We ran r2SCAN+rVV10 on RbNpS2 in R-3m, No. 166 and found that its on-site magnetic moment m_Np is 3.68 μB and its on-site magnetic moment m_S is -0.03 μB.

We ran r2SCAN on Ba3Cu4Al2 in C2/m, No. 12 and found that its 450 nm reflectance is 50 %, its 550 nm reflectance is 60 %, its 633 nm reflectance is 59 % and its 650 nm reflectance is 59 %.

We ran r2SCAN+U+rVV10 on CdI2-type MnI2 and found that its VB1–VB2 splitting in the spin channel of the VBM is 0.00 eV.

When Na4Ce3PaSe8 in R-3m is calculated with r2SCAN+rVV10, the ρλ along the worst axis is 122 ×10⁻¹⁶ Ω m² and the charge-current spin polarization Pj is 99 %.

We ran HSE06 on KBiZn4O7 in P63mc, No. 186 and found that its computed band-gap energy is 1.52 eV.

When Ba9Ge3N2 in P-3m1, No. 164 is calculated with r2SCAN, the volume-specific absorption cross-section σ_abs/V of a small sphere in H₂O (400–700 nm) is 16 μm²/μm³ and the volume-specific absorption cross-section σ_abs/V of a small sphere in H₂O (700–1350 nm) is 4.7 μm²/μm³.

We ran r2SCAN+rVV10 on Ca2AuSb in Fm-3m and found that its mean Bader charge on calcium atoms is 1.40 e, its mean Bader charge on gold atoms is -1.22 e and its mean Bader charge on antimony atoms is -1.58 e.

When BaPb2O2Te in P21/m is calculated with r2SCAN+rVV10, the energy above the convex hull is 0.0 meV per atom, the E_coh is 4.39 eV per atom, the volumetric mass density is 7.51 g/cm^3 and the formation energy per atom including spin-orbit coupling is -1.558 eV per atom.

When Ba2Pd6GaSi in C2/m, No. 12 is calculated with r2SCAN, the average Bader volume per Ba atom is 26.0 Å^3, the average Bader volume per Pd atom is 22.0 Å^3, the average Bader volume per Ga atom is 16.3 Å^3 and the average Bader volume per Si atom is 13.6 Å^3.

When BaCuF4 in I4/mcm, No. 140 is calculated with r2SCAN+U, the formation energy per atom is -3.04 eV per atom.

When Na2MgSe2 in Ibam, No. 72 is calculated with r2SCAN+rVV10, the electron band mass is 0.25 m₀.

When B2 EuCd is calculated with r2SCAN, the Im ε_inter at ħω = 0.5 eV is 53, the Im ε_inter at ħω = 0.75 eV is 44, the Im ε_inter at ħω = 1 eV is 30, the Im ε_inter at ħω = 1.25 eV is 22, the Im ε_inter at ħω = 1.5 eV is 12 and the Im ε_inter at ħω = 2 eV is 9.4.

We ran r2SCAN+U on CoV3(PO4)6 in P1, No. 1 and found that its average volume per atom is 12.6 A^3/atom.

When EuFeOSe in P4/nmm, No. 129 is calculated with r2SCAN, the average Bader volume per Eu atom is 17.0 Å^3, the average Bader volume per Fe atom is 13.6 Å^3, the average Bader volume per O atom is 13.0 Å^3 and the average Bader volume per Se atom is 27.6 Å^3.

When Mg3Pd2In2 in R-3m, No. 166 is calculated with r2SCAN, the L* is 82, the CIELAB a* (+ red, − green) is -2, the yellowness (b*) is 1 and the C* is 2.

We ran r2SCAN on Co2WAl in P4/mmm, No. 123 and found that its absolute local spin moment on Co including SOC is 1.16 μB.

When Cu(HSeO3)2 in P21/c, No. 14 is calculated with r2SCAN, the total magnetic moment per atom is 0.00 μ_B/atom.

We ran r2SCAN+rVV10 on C12H11ClFeO in P21, No. 4 and found that its a-axis electron effective mass is 2.2 m₀, its me* along b is 2.8 m₀ and its out-of-plane (⊥ ab) electron effective mass m* is 41 m₀.

We ran HSE06 on K2Na2IO6 in C2/m and found that its computed band-gap energy is 1.16 eV.

We ran r2SCAN on Ti2Au6Al in P42/mnm, No. 136 and found that its computed energy gap including spin-orbit interaction is 0.00 eV.

When GeB3 in Imma, No. 74 is calculated with r2SCAN, the average volume per atom is 10.6 A^3/atom.

When CeSc2WO8 in Cmmm, No. 65 is calculated with r2SCAN shifted to the HSE06 gap, the threshold energy for direct absorption of 1 per micrometer is 3.91 eV, the computed blueshift of the absorption onset from the bandgap is 0.32 eV, the threshold energy for direct absorption of 10 per micrometer is 4.76 eV, the linear absorption coefficient (direct transitions, 589 nm) is 0.00 per μm and the ideal solar conversion efficiency of a 0.5 micron thick PV cell without phonon-assisted absorption is 0.2 %.

We ran r2SCAN on β-PbAlO(BO3) and found that its average Bader volume per Pb atom is 23.6 Å^3, its average Bader volume per Al atom is 3.2 Å^3, its average Bader volume per B atom is 1.6 Å^3 and its average Bader volume per O atom is 13.5 Å^3.

When ScCo2BC in Cmcm, No. 63 is calculated with r2SCAN, the average volume per atom is 10.3 A^3/atom.

We ran r2SCAN+U on SrCo(CO3)2 in P-1 and found that its ratio of bulk modulus to shear modulus is 2.85, its speed of longitudinal sound waves is 6.03 km s⁻¹, its S-wave velocity VS is 2.95 km s⁻¹, its average sound speed v_avg is 3.31 km s⁻¹, its Debye temperature is 435 K and its κ_min is 1.3 W/m·K.

We ran r2SCAN on SrIrGe in P213, No. 198 and found that its Im ε_inter at ħω = 0.5 eV is 55, its Im ε_inter at ħω = 0.75 eV is 16, its Im ε_inter at ħω = 1 eV is 11, its Im ε_inter at ħω = 1.25 eV is 9.7, its Im ε_inter at ħω = 1.5 eV is 12 and its Im ε_inter at ħω = 2 eV is 19.

We ran r2SCAN on Ni12Sn3Ge in P4/mmm, No. 123 and found that its Ge 4s orbital occupancy per atom is 1.5, its centre of gravity of the occupied Ge 4s states with respect to the Fermi energy is -9.75 eV, its Ge 4p orbital occupancy per atom is 3.0 and its centre of gravity of the occupied Ge 4p states with respect to the Fermi energy is -4.89 eV.

We ran r2SCAN on NaBaHgAs in F-43m, No. 216 and found that its r2SCAN gap without SOC is 0.99 eV.

When BaCoTe2O8 in C2/m is calculated with r2SCAN+U shifted to the HSE06 gap, the computed blueshift of the absorption onset from the bandgap is 0.69 eV, the threshold energy for direct absorption of 10 per micrometer is 3.97 eV, the linear absorption coefficient (direct transitions, 589 nm) is 0.00 per μm and the ideal solar conversion efficiency of a 0.5 micron thick PV cell without phonon-assisted absorption is 3.6 %.

When Ni in I4/mmm is calculated with r2SCAN, the ħω_p is 7.78 eV, the Fermi-surface rms average of vF is 4.93 ×10⁵ m/s, the ρ·λ is 4.54 ×10⁻¹⁶ Ω m², the ħω_p,min is 7.46 eV, the maximum plasma frequency is 8.39 eV and the ρλ along the most favorable axis is 3.50 ×10⁻¹⁶ Ω m². When Ni (Fm-3m) is measured, the plasma energy is 4.88 eV (Drude fit by eye to infrared optical constants) and the product of resistivity and mean free path is 18.3 10⁻¹⁶ Ω m² (film, 295 K, by Fuchs' model, Fuchs-Sondheimer fit of resistivity against thickness).

When La2Zn2N3 in C2/m is calculated with r2SCAN, the stiffness matrix element C44 is 74.8 GPa, the stiffness matrix element C55 is 84.1 GPa, the stiffness matrix element C66 is 82.3 GPa, the stiffness matrix element C15 is 2.4 GPa, the stiffness matrix element C25 is 1.2 GPa and the stiffness matrix element C35 is 7.2 GPa.

We ran r2SCAN on Ca3BiO6 in R-3, No. 148 and found that its DOS at EF is 0.67 per eV per atom.